DFT results

orthorhombic perovskite KNbO₃, +1.12% shear strain between [001] and [100] | LDA | mean electronic relative permittivity: 5.344 | long-wavelength refractive index (mean over directions): 2.312; vs observed: unstrained KNbO3 (Amm2): electronic permittivity 4.5 (single crystal, at 1060 nm, square of refractive index at 1.06 um), refractive index 2.33 (at 633 nm)
Gd2S3-type Sc₂O₃ | r²SCAN+D3(BJ)-ATM | lowest optical phonon at the zone centre (negative if imaginary): 98.74 cm⁻¹ | mean electronic relative permittivity: 5.155 | long-wavelength refractive index (mean over directions): 2.270; vs observed: Sc2O3 (Ia-3): electronic permittivity 4 (from n squared), refractive index 1.91
Li₃Ag₂AuF₆ (C2/m, monoclinic) | r²SCAN+D3(BJ)-ATM | static dielectric constant: 7.8
YScO₃ (R32, rhombohedral) | r2SCAN (remark: without LO-TO splitting) | highest zone-center phonon frequency: 612 cm-1
Mg₂Cd₄S₃Se₃ (Cm, monoclinic), on the lattice of Mg2Pb4S3Se3 | MACE-MPA-0 (machine-learned potential) | lowest optical phonon at the zone centre (negative if imaginary): -39.58 cm⁻¹
Te₂Se (R3m, rhombohedral), at 1.5 GPa | HSE06+D3(BJ) | volume: 27.2 Å³/atom
NiSn (P6₃/mmc, hexagonal), on the lattice of PtSn | r2SCAN | mean distance to the nearest neighbour: 2.746 Å | mean distance from the Ni site to its 8 nearest neighbours: 2.750 Å
Cu2In (Fd-3m) | PET-OMat-S (machine-learned potential) (remark: without LO-TO splitting) | highest zone-center phonon frequency: 287 cm-1
TaNb₂Bi₃ (I4₁md, tetragonal) | MACE-MPA-0 (machine-learned potential) | lowest optical phonon at the zone centre (negative if imaginary): 27.13 cm⁻¹
LaPb₂ (I4₁/amd, tetragonal) | r²SCAN+rVV10 | density of states within about 0.2 eV of the Fermi level: 0.519 states/eV per atom
TiNbCu₄Al₂ (Pmm2, orthorhombic) | SevenNet-l3i5 (machine-learned potential) | formation energy: -0.16 eV/atom
Cr₂Pt₃ (I4/mmm, tetragonal), on the lattice of V2Pt3 | r2SCAN (remark: doubtful; without LO-TO splitting) | highest zone-center phonon frequency: 272 cm-1
α-Ta | PBEsol | volume: 17.7 Å³/atom; vs observed: volume 18.01 Å³/atom (diffraction)
Ba₂Ni₂In (R3̄m, rhombohedral) | HSE06 | volume: 34.0 Å³/atom
Al3AsSb2 (Imm2), at 3 GPa | PBEsol | volume: 25.8 Å³/atom
Hf₂WSb (P4/mmm, tetragonal) | HSE12s | computed band gap: 0.00 eV